Ag8S (#71) (relaxed from the Imm2 structure) was studied in rSCAN (remark: doubtful: it includes the strain energy of another functional's geometry), where its ΔEf equals 0.15 eV atom⁻¹.

InGa6AlN8 (#111) was studied in DFT-LDA (remark: doubtful: it includes the strain energy of another functional's geometry), where its ΔEf equals -0.74 eV atom⁻¹.

PtCoO2 (#166) was studied in PW91, where its ΔEf equals -0.88 eV atom⁻¹.

When CrP (Pnma) is measured, the formation enthalpy is -124.2 kJ/mol (298.15 K, chemical vapour transport equilibria). Within GGA-PBEsol, MnP-type chromium monophosphide (#62) is found to have a ΔEf of -0.65 eV atom⁻¹.

LiCuTi4S8 (F-43m) was studied in GGA-PBE, where its ΔEf equals -1.27 eV atom⁻¹.

Ti2VMoSi4 (#25) was studied in GGA-PBEsol (remark: doubtful: it includes the strain energy of another functional's geometry), where its ΔEf equals -0.46 eV atom⁻¹.

Within rev-vdW-DF2, W3MoSe5Te3 (#156) is found to have a ΔEf of -0.38 eV atom⁻¹.

Within DFT-LDA, Na3RbF4 (#221) (remark: doubtful: it includes the strain energy of another functional's geometry) is found to have a ΔEf of -2.69 eV atom⁻¹.

Within SevenNet-0 (machine-learned potential), MgRuP2 (#160) (remark: doubtful: it relaxed to a cell whose proportions differ from the given one's by over 8%) is found to have a ΔEf of -0.33 eV atom⁻¹.

Within GGA-PBE, TaNbRu2 (#123) is found to have a ΔEf of -0.28 eV atom⁻¹.

Ba8Pb2AsP (Amm2) was studied in AM05, where its ΔEf equals -0.69 eV atom⁻¹.

Within PW91, Co2ZrSi6 (Immm) is found to have a ΔEf of -0.37 eV atom⁻¹.

Within optB88-vdW, SnGe3Te4 (#160) is found to have a ΔEf of -0.17 eV atom⁻¹.

tetragonal bismuth titanate (input structure in space group I4/mmm) was studied in SevenNet-l3i5 (machine-learned potential), where its ΔEf equals -2.06 eV atom⁻¹.

Within PBE+U, Na3Co2O4 (#63) is found to have a ΔEf of -1.50 eV atom⁻¹.

Within GGA-PBEsol, Au5Ag6Sn3 (P3m1) is found to have a ΔEf of 0.07 eV atom⁻¹.

Within GGA-PBE, Sn3Ge3N8 (#146) is found to have a ΔEf of 0.28 eV atom⁻¹.

CdZn3O4 (#156) was studied in GGA-PBE, where its ΔEf equals -1.30 eV atom⁻¹.

Within DFT-LDA, PbSi4C3Ge2 (#160) (remark: doubtful: it includes the strain energy of another functional's geometry) is found to have a ΔEf of 0.13 eV atom⁻¹.

CoCdSb2S2 (#6) was studied in r²SCAN (remark: doubtful: it includes the strain energy of another functional's geometry), where its ΔEf equals -0.22 eV atom⁻¹.

Sr2WTeO8 (#82) was studied in LAK, where its ΔEf equals -2.52 eV atom⁻¹.

PbLa2ZrO6 (P21/c) was studied in GGA-PBEsol, where its ΔEf equals -2.94 eV atom⁻¹.

Experiment gives AsO2 (phase not stated) a formation enthalpy of -1.27 eV/atom (298 K). Within TPSS, arsenic dioxide (AsO2) (#136) (remark: doubtful: it includes the strain energy of another functional's geometry) is found to have a ΔEf of -0.87 eV atom⁻¹.

Within GGA-PBEsol, ErHgSn (#216) is found to have a ΔEf of -0.56 eV atom⁻¹.

Within GGA-PBE, Nb2VRu5B2 (#127) is found to have a ΔEf of -0.47 eV atom⁻¹.

Within GGA-PBEsol, AuMnP (#189) is found to have a ΔEf of 0.13 eV atom⁻¹.

VPtSe4 (P-3m1) was studied in DFT-LDA (remark: doubtful: it includes the strain energy of another functional's geometry), where its ΔEf equals -0.48 eV atom⁻¹.

LaScO3 (P21/m) was studied in GGA-PBEsol, where its ΔEf equals -3.56 eV atom⁻¹.

NbOS (#65) was studied in GGA-PBEsol, where its ΔEf equals -1.73 eV atom⁻¹.

GaSc2In2N5 (#160) was studied in GGA-PBE, where its ΔEf equals -0.59 eV atom⁻¹.

Within DFT-LDA, SnGe2S3 (#12) is found to have a ΔEf of -0.37 eV atom⁻¹.

ZrHf2N4 (#160) was studied in rev-vdW-DF2 (remark: doubtful: it includes the strain energy of another functional's geometry), where its ΔEf equals -1.84 eV atom⁻¹.